Calculated properties

| compound | symmetry | system | theory | remark | electron effective mass m* [m0] | experimental value |
|---|---|---|---|---|---|---|
| Ca3AsPO8 | R3m | under uniaxial strain of +2% in the [11-20] direction | PBE | - | 0.51 | - |
| TaNb3N4 | C2 | applied [100]–[001] shear of +0.75% | PBE | doubtful: the k-points may have missed a band edge, or a crossing of bands | 0.49 | - |
| Li5SbO5 | C2/m | under uniaxial strain of +3% in the [001] direction, other dimensions fixed | PBE | - | 0.51 | - |
| CdZn3Se4 | P-43m | -0.8% (001) biaxial strain | PBEsol | - | 0.08 | - |
| LiMg6InO8 | P4/mmm | - | PBE | - | 0.38 | - |
| Sc2AlGaO6 | R-3 | at 15 gigapascals | PBE | - | 2.62 | - |
| GaAlBN3 | P3m1 | at 4.5 gigapascals | GLLB-SC | - | 0.37 | - |
| SnBr4 | P21/c | +0.75% shear strain between [010] and [001] | LDA | - | 0.52 | - |
| TiSiO4 | Cmmm | - | PW91 | - | 0.85 | - |
| NaBiHf2O6 | P4mm | - | PBE | - | 0.97 | - |
| NaNbO3 | Pm-3m | - | BLYP | doubtful | 0.40 | - |
| Mo4SSe7 | Pm | under uniaxial strain of +2% in the [100] direction, other dimensions fixed | GFN1-xTB (tight binding) | doubtful: it relaxed to a cell whose proportions differ from the given one's by over 8% | 0.96 | - |
| InAlCdO4 | R3m | - | PBE | - | 0.21 | - |
| PbZnSSe | Pmm2 | - | r2SCAN | doubtful | 0.44 | - |
| 27R-SiC | - | -1% (0001) biaxial strain | PBEsol | - | 0.39 | unstrained SiC (α, wurtzite, P63mc): electron mass = 0.6 m_e |
| Zn4Ga2O7 | P63/mmc | -0.75% uniaxial strain along [11-20] | PBEsol | - | 0.17 | - |
| Ga3Al3Sb3Bi2As | Cm | at 4.5 GPa | LDA | doubtful | 0.16 | - |
| Al2PSb | P3m1 | under uniaxial strain of -1% in the [11-20] direction | r2SCAN | - | 0.18 | - |
| Bi4SSe5 | - | atomically thin sheet | PBE | - | 0.12 | - |
| cubic perovskite SrTiO3 | - | at 6 gigapascals | LDA | - | 0.52 | SrTiO3 (Pm-3m): electron mass = 1.5 mₑ (a cyclotron mass, at a low temperature, by quantum oscillations, on electron-doped single crystals) |
| MgZnSi2O6 | Cm | on the lattice of MgZnGe2O6 | rSCAN | - | 0.35 | - |
| Pb5SeTe4 | R-3m | under uniaxial strain of -3% in the [11-20] direction | LAK | - | 0.16 | - |
| Lu2ScAlO6 | I4/m | at 4 gigapascals | PBEsol | - | 0.90 | - |
| YInAl2N4 | P4/mmm | - | PBE | - | 0.16 | - |
| Cu2O | Pn-3m | under uniaxial strain of +2% in the [110] direction | r2SCAN | - | 0.94 | unstrained Cu2O (Pn-3m): electron mass = 0.96 m_e |
| GaAlAsSb | P3m1 | - | mBJ | - | 0.19 | - |
| Pb2HfZrO6 | P4/mmm | - | PBE | doubtful | 0.27 | - |
| InB2AlN4 | P3m1 | - | optB88-vdW | - | 0.39 | - |
| Ba3HfTi2O9 | Amm2 | under uniaxial strain of +2% in the [001] direction | PBE | - | 0.93 | - |
| Al2BN3 | P3m1 | at 6 gigapascals | PBEsol | doubtful | 0.56 | - |
| K4HgP2 | R-3m | - | PBE | - | 0.29 | - |
| CdZn3Se2Te2 | Pm | - | BLYP+D3 | - | 0.08 | - |